crystal & space group & system & theory & result & measured \\
\hline
K4ZnBi2 & R-3m & temperature: 300 & r²SCAN+rVV10 & lattice thermal conductivity along the c axis at 300 K (BTE, r2SCAN) 0.78 W/m-K & - \\
TaBO4 & I41/amd & temperature: 300, grain: 20 & DFT (r2SCAN) & lattice thermal conductivity along the c axis at 300 K (BTE, r2SCAN) 52.03 W/m-K & - \\
BeAl₂GeN₄ & I4̄2m, tetragonal & temperature: 300 & DFT (r2SCAN) & lattice thermal conductivity along the c axis at 300 K (BTE, r2SCAN) 85.42 W/m-K & - \\
LaNdAl₂O₆ & R32, rhombohedral & temperature: 300 & DFT (r2SCAN) & lattice thermal conductivity along the c axis at 300 K (BTE, r2SCAN) 8.40 W/m-K & - \\
Zn₂AuInSn₂Te₈ & P4̄, tetragonal & temperature: 300 & r²SCAN+rVV10 & lattice thermal conductivity along the c axis at 300 K (BTE, r2SCAN) 0.78 W/m-K & - \\
GaAl₄N₅ & P3m1, trigonal & temperature: 300, grain: 20 & DFT (r2SCAN) & lattice thermal conductivity along the c axis at 300 K (BTE, r2SCAN) 58.02 W/m-K & - \\
CdGa₂SiN₄ & Pmn2₁, orthorhombic & temperature: 300 & r²SCAN+rVV10 & lattice thermal conductivity along the c axis at 300 K (BTE, r2SCAN) 43.50 W/m-K & - \\
MgBe₃Se₄ & I4̄2m, tetragonal & temperature: 300 & DFT (r2SCAN) & lattice thermal conductivity along the c axis at 300 K (BTE, r2SCAN) 25.54 W/m-K & - \\
Pb3Sb4O9 & R3 & temperature: 300 & DFT (r2SCAN) & lattice thermal conductivity along the c axis at 300 K (BTE, r2SCAN) 0.62 W/m-K & - \\
RhBO₃ & R3̄c, rhombohedral & temperature: 300 & DFT (r2SCAN) & lattice thermal conductivity along the c axis at 300 K (BTE, r2SCAN) 58.18 W/m-K & - \\
Ge6Sb3As & Pm & temperature: 300 & r²SCAN+rVV10 & lattice thermal conductivity along the c axis at 300 K (BTE, r2SCAN) 2.33 W/m-K & - \\
ZrIBr & Pnnm, orthorhombic & temperature: 300 & r²SCAN+rVV10 & lattice thermal conductivity along the c axis at 300 K (BTE, r2SCAN) 12.98 W/m-K & - \\
chalcopyrite AgInTe₂ & - & temperature: 300 & r²SCAN+rVV10 & lattice thermal conductivity along the c axis at 300 K (BTE, r2SCAN) 1.69 W/m-K & thermal conductivity = 2.05 W/(m K) (polycrystal, 295 K, laser flash) \\
Lu2O2Se & P-3m1 & temperature: 300 & r²SCAN+rVV10 & lattice thermal conductivity along the c axis at 300 K (BTE, r2SCAN) 11.38 W/m-K & - \\
MgGeN2 & I-42d & temperature: 300 & DFT (r2SCAN) & lattice thermal conductivity along the c axis at 300 K (BTE, r2SCAN) 70.86 W/m-K; κ_L(isotopically pure)/κ_L(natural) − 1 (r2SCAN, 300 K) 11.8 % & - \\
GaGeP & P3m1, trigonal & temperature: 300 & DFT (r2SCAN) & lattice thermal conductivity along the c axis at 300 K (BTE, r2SCAN) 37.55 W/m-K; κ_L(isotopically pure)/κ_L(natural) − 1 (r2SCAN, 300 K) 10.8 % & - \\
HfSn3O8 & Pmmm & temperature: 300, grain: 20 & DFT (r2SCAN) & lattice thermal conductivity along the c axis at 300 K (BTE, r2SCAN) 44.36 W/m-K & - \\
BeSeO₄ & I4̄, tetragonal & temperature: 300 & DFT (r2SCAN) & lattice thermal conductivity along the c axis at 300 K (BTE, r2SCAN) 14.41 W/m-K & - \\
wurtzite BeS & P63mc & temperature: 300, grain: 1000 & DFT (r2SCAN) & lattice thermal conductivity along the c axis at 300 K (BTE, r2SCAN) 115.93 W/m-K & - \\
ScGaO₃ & C2/m, monoclinic & temperature: 300, grain: 20 & DFT (r2SCAN) & lattice thermal conductivity along the c axis at 300 K (BTE, r2SCAN) 18.36 W/m-K & - \\
NaTaO₂ & P6₃/mmc, hexagonal & temperature: 300 & DFT (r2SCAN) & lattice thermal conductivity along the c axis at 300 K (BTE, r2SCAN) 7.11 W/m-K & - \\
CsTlZnSiTe₄ & C2/c, monoclinic & temperature: 300 & DFT (r2SCAN) & lattice thermal conductivity along the c axis at 300 K (BTE, r2SCAN) 0.18 W/m-K & - \\
BaSrHgGe & F-43m & temperature: 300 & DFT (r2SCAN) & lattice thermal conductivity along the c axis at 300 K (BTE, r2SCAN) 0.66 W/m-K & - \\
Cd₂In₆Sn₂AsP₉ & C2, monoclinic & temperature: 300 & r²SCAN+rVV10 & lattice thermal conductivity along the c axis at 300 K (BTE, r2SCAN) 22.38 W/m-K & - \\